InGa<sub>3</sub>N<sub>4</sub> (space group Cm)
functional: DFT (LDA)
volume: 12.0 Å³ per atom

IrCoNiSi<sub>6</sub> (space group I4mm), P = 12 GPa
functional: TPSS
volume: 12.8 Å³ per atom

Ta<sub>2</sub>NbSi<sub>6</sub> (space group C222)
functional: DFT-PBE
volume: 14.7 Å³ per atom

NaLuHf₂O₆ (space group Pmm2, no. 25)
functional: DFT-PBEsol
volume: 13.4 Å³ per atom

PbF<sub>2</sub> (lead difluoride) (space group Fm-3m)
functional: DFT (LDA)
volume: 16.2 Å³ per atom
expt.: volume = 17.38 Å³/atom (diffraction)

LiMg14Sn (space group Amm2)
functional: DFT-PBEsol
volume: 22.2 Å³ per atom

SrCr<sub>2</sub>Sn<sub>3</sub> (space group P2<sub>1</sub>2<sub>1</sub>2)
functional: DFT-PBE
volume: 25.0 Å³ per atom

Sc<sub>2</sub>InGaO<sub>6</sub> (space group R3), (0001) in-plane biaxial strain of -0.75%
functional: DFT-PBEsol
volume: 11.3 Å³ per atom

MgSnN2 (space group R3m), at 10 GPa
functional: DFT-PBE
volume: 13.4 Å³ per atom

Ga<sub>2</sub>B<sub>3</sub>P<sub>5</sub> (space group Imm2), uniaxially strained by -1.2% along [001]
functional: DFT-PBEsol
volume: 14.5 Å³ per atom

Pt<sub>2</sub>In<sub>3</sub> (space group P-3m1)
functional: MS2
volume: 19.8 Å³ per atom

HgZn<sub>5</sub>S<sub>6</sub> (space group P3m1)
functional: revPBE
volume: 21.8 Å³ per atom

rock-salt lanthanum monoantimonide (space group Fm-3m), P = 0.5 GPa
functional: DFT-r2SCAN
volume: 35.0 Å³ per atom
expt.: LaSb (Fm-3m) at ambient pressure: volume = 34.35 Å³/atom (diffraction)

CuInC2O6 (space group R-3), at 3 GPa
functional: DFT-PBEsol
volume: 10.0 Å³ per atom

In2Al3AsSb4 (space group Imm2)
functional: DFT-PBE
volume: 31.1 Å³ per atom

ZrSe (space group P6<sub>3</sub>/mmc)
functional: MACE-MPA-0 (machine-learned potential)
volume: 20.1 Å³ per atom

SnGe3O8 (space group Cmmm), -4.5% uniaxial strain along [001]
functional: rigid-ion Morse (force field)
volume: 9.8 Å³ per atom

TaNbO<sub>5</sub> (space group C2/m), uniaxially strained by +2% along [010]
functional: PET-OMat-S (machine-learned potential)
volume: 14.5 Å³ per atom

orthorhombic caustic soda
functional: PET-OMAD-S+D3(BJ) (machine-learned potential)
volume: 9.8 Å³ per atom
expt.: NaOH (P21/m): volume = 10.98 Å³/atom (diffraction)

NiCu (space group Cmmm), P = 9 GPa
functional: PET-OMat-S (machine-learned potential)
volume: 10.7 Å³ per atom

Sr<sub>2</sub>ZrTiO<sub>6</sub> (space group Pmm2)
functional: DFT-PBEsol
volume: 13.1 Å³ per atom

B4N3As (space group P-6m2)
functional: r²SCAN+D3(BJ)
volume: 11.4 Å³ per atom

LiH (lithium hydride) (space group P6<sub>3</sub>/mmc)
functional: DFT-PBEsol
volume: 9.2 Å³ per atom
expt.: LiH (Fm-3m): volume = 8.45 Å³/atom (diffraction)

W<sub>4</sub>S<sub>7</sub>Te (space group Cm), uniaxially strained by -1.6% along [100]
functional: PET-MAD-S 1.6+D3(BJ) (machine-learned potential)
volume: 18.9 Å³ per atom

Ta<sub>3</sub>Si<sub>5</sub> (space group P4/mmm)
functional: DFT-PBEsol
volume: 14.9 Å³ per atom

tetragonal TaRu
functional: DFT-PBEsol
volume: 15.5 Å³ per atom
expt.: volume = 15.79 Å³/atom (diffraction)

Hf<sub>2</sub>VMoN<sub>4</sub> (space group P4mm)
functional: DFT-PBE
remark: not the ground state
volume: 10.8 Å³ per atom

cubic perovskite strontium zirconium oxide, (111) in-plane biaxial strain of +2%
functional: WC
volume: 14.5 Å³ per atom
expt.: unstrained SrZrO3 (Pnma): volume = 13.79 Å³/atom (diffraction)

Cu<sub>3</sub>In<sub>2</sub>AlO<sub>6</sub> (space group C2/m), (010) in-plane biaxial strain of +1.5%
functional: MACE-MPA-0 (machine-learned potential)
volume: 13.2 Å³ per atom

HfZrCSe (space group R3m), (0001) in-plane biaxial strain of -1.2%
functional: DFT-PBEsol
volume: 15.7 Å³ per atom

WMoS<sub>6</sub> (space group P4mm)
functional: PET-OMAD-S (machine-learned potential)
volume: 28.4 Å³ per atom

As<sub>2</sub>S<sub>3</sub> (diarsenic trisulfide) (space group C2/m)
functional: PET-OMAD-S+D3(BJ) (machine-learned potential)
volume: 19.0 Å³ per atom
expt.: As2S3 (P21/c): volume = 23.38 Å³/atom (diffraction)